r2SCAN meta-GGA gives SrAuF6 (C2/m, monoclinic) a computed least direct gap of 0.94 eV and a computed band gap with spin-orbit coupling of 0.82 eV.
HSE06 hybrid DFT predicts that Ag2SiS3 (C2/c, monoclinic) has a computed least direct gap of 2.08 eV and a computed band gap with spin-orbit coupling of 2.05 eV.
HSE06 hybrid DFT gives Tl2ZnGeCl6 (R-3, rhombohedral) a computed least direct gap of 3.57 eV, a computed band gap with spin-orbit coupling of 2.90 eV and a computed least direct gap with spin-orbit coupling of 3.56 eV.
HSE06 hybrid DFT predicts that Ba4Ir3TaO12 (R-3m, rhombohedral) has a computed least direct gap of 1.67 eV, a computed band gap with spin-orbit coupling of 1.21 eV and a computed least direct gap with spin-orbit coupling of 1.44 eV.
HSE06 hybrid DFT predicts that Gd3AgO6 (P-1, triclinic) has a computed least direct gap of 2.55 eV.
HSE06 hybrid DFT gives C13H15ClN2O (P2_1, monoclinic) a computed least direct gap of 3.47 eV and a computed band gap with spin-orbit coupling of 3.47 eV.
HSE06 hybrid DFT gives Zn4OF6 (P6_3mc, hexagonal) a computed least direct gap of 4.43 eV and a computed band gap with spin-orbit coupling of 4.43 eV.
HSE06 hybrid DFT gives MgCd3Se4 (P-43m) a computed least direct gap of 2.04 eV, a computed band gap with spin-orbit coupling of 1.90 eV and a computed least direct gap with spin-orbit coupling of 1.90 eV.
HSE06 hybrid DFT predicts that stannite Cu2CdSnSe4 has a computed least direct gap of 0.61 eV, a computed band gap with spin-orbit coupling of 0.54 eV and a computed least direct gap with spin-orbit coupling of 0.54 eV. As measured, Cu2CdSnSe4 (I-42m) has a band gap of 0.9 eV (stannite, 298 K) and a band gap of 0.96 eV.
HSE06 hybrid DFT predicts that C6H15Cu6NS5 (P-1, triclinic) has a computed least direct gap of 2.62 eV and a computed band gap with spin-orbit coupling of 2.50 eV.
HSE06 hybrid DFT gives ScPSe2S2 (P-1, triclinic) a computed least direct gap of 2.22 eV and a computed band gap with spin-orbit coupling of 2.07 eV.
HSE06 hybrid DFT gives Mn2Sc2O7 (Fd-3m) a computed least direct gap of 2.89 eV.
HSE06 hybrid DFT predicts that Cs2Cu2ThSe4 (C2/m, monoclinic) has a computed least direct gap of 1.61 eV, a computed band gap with spin-orbit coupling of 1.59 eV and a computed least direct gap with spin-orbit coupling of 1.59 eV.
HSE06 hybrid DFT gives Li3RaP2 (C2/m, monoclinic) a computed least direct gap of 1.23 eV, a computed band gap with spin-orbit coupling of 1.05 eV and a computed least direct gap with spin-orbit coupling of 1.24 eV.
r²SCAN+U gives TlHg2UI6 (R-3) a computed least direct gap of 0.95 eV and a computed band gap with spin-orbit coupling of 0.86 eV.
HSE06 hybrid DFT predicts that KSmP2S7 (P2_1/c, monoclinic) (remark: 4f levels left out) has a computed least direct gap of 3.76 eV.
r2SCAN meta-GGA gives ZnGeN2 (P2_1/c, monoclinic) a computed least direct gap of 2.06 eV. Experiment gives ZnGeN2 (Pna21) a band gap of 3.2 eV.
HSE06 hybrid DFT predicts that ZnFeSiO4·H2O (Cc, monoclinic) has a computed least direct gap of 2.97 eV.
r²SCAN+rVV10 gives CsK2IBr4 (C2/c, monoclinic) a computed least direct gap of 1.81 eV and a computed band gap with spin-orbit coupling of 1.67 eV.
HSE06 hybrid DFT predicts that Cs2LiMnCl6 (C2/m) has a computed least direct gap of 1.75 eV.
r²SCAN+rVV10 predicts that C19H16N4S (P-1) has a computed least direct gap of 1.73 eV.
GW (G0W0@r²SCAN) predicts that pyrochlore Nd2Zr2O7 (remark: 4f levels left out) has a computed least direct gap of 5.66 eV, a quasiparticle weight at valence top of 0.77 and a quasiparticle weight at conduction bottom of 0.82.
r²SCAN+rVV10 gives C10H14O5 (P-1) a computed least direct gap of 3.46 eV.
HSE06 hybrid DFT gives Ba2TaVO6 (I4/mmm, tetragonal) a computed least direct gap of 2.06 eV and a computed band gap with spin-orbit coupling of 2.03 eV.